First-principles data

Q: What does HSE give for a Zr2N2S(11-20) slab (P-3m1, no. 164) (film thickness 3.6 Å)?
A: The calculated energy gap is 1.75 eV.
Experiment gives Zr2N2S (P63/mmc) an optical gap of 2.9 eV (film, nanostructure, 99 nm, ellipsometry).

Q: What does vdW-DF-cx give for a (100) slab of SrMoO4 (strontium molybdate(VI)) (Cmcm, no. 63) (film thickness 11.4 Å)?
A: The calculated energy gap is 4.10 eV.